compound; symmetry; functional; remark; result; measured
Ir3Ti2Sr; P4/mmm; SevenNet-l3i5 (machine-learned potential); -; "elastic constant C44 28.61 GPa; Poisson's ratio (Hill average) 0.387; longitudinal speed of sound in a polycrystal 3.885 km/s; transverse speed of sound in a polycrystal 1.671 km/s; elastic Debye temperature 215.5 K"; -
Th2P2Se; P-3m1; LDA+SOC; -; "elastic constant C44 52.13 GPa; Poisson's ratio (Hill average) 0.364; longitudinal speed of sound in a polycrystal 3.999 km/s; transverse speed of sound in a polycrystal 1.850 km/s; elastic Debye temperature 213.5 K"; -
Al4Ni5Sc; P4/mmm; MACE-MPA-0 (machine-learned potential); -; "elastic constant C44 83.62 GPa; Poisson's ratio (Hill average) 0.328; longitudinal speed of sound in a polycrystal 6.229 km/s; transverse speed of sound in a polycrystal 3.152 km/s; elastic Debye temperature 450.2 K"; -
PdMoHf2; P4/mmm; PET-MAD-S 1.6 (machine-learned potential); -; "elastic constant C44 53.71 GPa; Poisson's ratio (Hill average) 0.340; longitudinal speed of sound in a polycrystal 4.006 km/s; transverse speed of sound in a polycrystal 1.971 km/s; elastic Debye temperature 250.7 K"; -
Hf4RhIn; P4/mmm; PET-MAD-S 1.6 (machine-learned potential); -; "elastic constant C44 79.16 GPa; Poisson's ratio (Hill average) 0.315; longitudinal speed of sound in a polycrystal 3.581 km/s; transverse speed of sound in a polycrystal 1.861 km/s; elastic Debye temperature 227.1 K"; -
Be4ZnSSe4; I-4m2; PET-MAD-S 1.6 (machine-learned potential); -; "elastic constant C44 65.77 GPa; Poisson's ratio (Hill average) 0.226; longitudinal speed of sound in a polycrystal 5.850 km/s; transverse speed of sound in a polycrystal 3.480 km/s; elastic Debye temperature 440.8 K"; -
MoV2Si2; P4/mbm; MACE-MPA-0 (machine-learned potential); -; "elastic constant C44 139.4 GPa; Poisson's ratio (Hill average) 0.272; longitudinal speed of sound in a polycrystal 7.685 km/s; transverse speed of sound in a polycrystal 4.303 km/s; elastic Debye temperature 601.2 K"; -
Ir2RhNb; P4/mmm; PET-OMAD-S (machine-learned potential); -; "elastic constant C44 209.2 GPa; Poisson's ratio (Hill average) 0.239; longitudinal speed of sound in a polycrystal 5.535 km/s; transverse speed of sound in a polycrystal 3.240 km/s; elastic Debye temperature 438.5 K"; -
TiSiC2; P-4m2; PET-MAD-S 1.6 (machine-learned potential); -; "elastic constant C44 86.84 GPa; Poisson's ratio (Hill average) 0.312; longitudinal speed of sound in a polycrystal 9.142 km/s; transverse speed of sound in a polycrystal 4.776 km/s; elastic Debye temperature 701.1 K"; -
Cu2RhHf3; P4/mmm; SevenNet-l3i5 (machine-learned potential); -; "elastic constant C44 43.54 GPa; Poisson's ratio (Hill average) 0.397"; -
Cu3Au-type PtCu3; -; GGA-PBEsol; -; "elastic constant C44 93.60 GPa; Poisson's ratio (Hill average) 0.361; longitudinal speed of sound in a polycrystal 4.680 km/s; transverse speed of sound in a polycrystal 2.184 km/s; elastic Debye temperature 317.3 K"; -
stannite Cu2ZnGeSe4; I-42m; GGA-PBEsol; -; "elastic constant C44 40.20 GPa; Poisson's ratio (Hill average) 0.320; longitudinal speed of sound in a polycrystal 4.374 km/s; transverse speed of sound in a polycrystal 2.251 km/s; elastic Debye temperature 270.0 K"; Debye temperature 260 K (polycrystal, from elastic constants, from ultrasonic pulse-echo speeds of sound)
Y2Se3; R-3c; PET-MAD-S 1.6 (machine-learned potential); -; "elastic constant C44 25.65 GPa; Poisson's ratio (Hill average) 0.341; longitudinal speed of sound in a polycrystal 4.350 km/s; transverse speed of sound in a polycrystal 2.138 km/s; elastic Debye temperature 232.8 K"; -
In5Ga2Sb3As4; R3m; PET-OMAD-S (machine-learned potential); -; "elastic constant C44 20.83 GPa; Poisson's ratio (Hill average) 0.296; Vickers hardness (empirical estimate) 3.498 GPa; longitudinal speed of sound in a polycrystal 3.785 km/s; transverse speed of sound in a polycrystal 2.036 km/s; elastic Debye temperature 219.6 K"; -
Bi3Sb2Te; P-3m1; PET-OMat-S (machine-learned potential); doubtful: it relaxed to a cell whose proportions differ from the given one's by over 8%; "elastic constant C44 31.93 GPa; Poisson's ratio (Hill average) 0.345; longitudinal speed of sound in a polycrystal 2.878 km/s; transverse speed of sound in a polycrystal 1.401 km/s; elastic Debye temperature 146.3 K"; -
Al3CoY3Si2; P-62m; SevenNet-0 (machine-learned potential); -; "elastic constant C44 36.86 GPa; Poisson's ratio (Hill average) 0.353; longitudinal speed of sound in a polycrystal 5.246 km/s; transverse speed of sound in a polycrystal 2.502 km/s; elastic Debye temperature 313.4 K"; -
Hg2Cd2SeTe3; R3m; PET-OMAD-S (machine-learned potential); -; "elastic constant C44 10.53 GPa; Poisson's ratio (Hill average) 0.371; longitudinal speed of sound in a polycrystal 2.911 km/s; transverse speed of sound in a polycrystal 1.316 km/s; elastic Debye temperature 137.9 K"; -
Y2VAsO8; I-4m2; GGA-PBEsol; -; "elastic constant C44 53.60 GPa; Poisson's ratio (Hill average) 0.327; longitudinal speed of sound in a polycrystal 6.775 km/s; transverse speed of sound in a polycrystal 3.437 km/s; elastic Debye temperature 486.1 K"; -
ZnHg3CdTe5; R3m; PET-OMat-S (machine-learned potential); -; "elastic constant C44 13.43 GPa; Poisson's ratio (Hill average) 0.303; longitudinal speed of sound in a polycrystal 2.835 km/s; transverse speed of sound in a polycrystal 1.507 km/s; elastic Debye temperature 152.8 K"; -
AlCo2Ge2; P-3m1; SevenNet-l3i5 (machine-learned potential); -; "elastic constant C44 30.54 GPa; Poisson's ratio (Hill average) 0.342; longitudinal speed of sound in a polycrystal 5.133 km/s; transverse speed of sound in a polycrystal 2.516 km/s; elastic Debye temperature 350.8 K"; -
Ga3AlN3Sb; R3m; PET-OMat-S (machine-learned potential); -; "elastic constant C44 48.16 GPa; Poisson's ratio (Hill average) 0.290; longitudinal speed of sound in a polycrystal 5.739 km/s; transverse speed of sound in a polycrystal 3.122 km/s; elastic Debye temperature 417.9 K"; -
PtZnLa2O6; R-3; PET-OMat-S (machine-learned potential); -; "elastic constant C44 50.09 GPa; Poisson's ratio (Hill average) 0.358; longitudinal speed of sound in a polycrystal 5.071 km/s; transverse speed of sound in a polycrystal 2.385 km/s; elastic Debye temperature 341.1 K"; -
PbInSb; P6_3mc; WC; -; "elastic constant C44 28.65 GPa; Poisson's ratio (Hill average) 0.307; longitudinal speed of sound in a polycrystal 2.742 km/s; transverse speed of sound in a polycrystal 1.446 km/s; elastic Debye temperature 153.3 K"; -
AlHf2C; R3m; SevenNet-0 (machine-learned potential); -; "elastic constant C44 43.33 GPa; Poisson's ratio (Hill average) 0.328; longitudinal speed of sound in a polycrystal 4.481 km/s; transverse speed of sound in a polycrystal 2.267 km/s; elastic Debye temperature 295.1 K"; -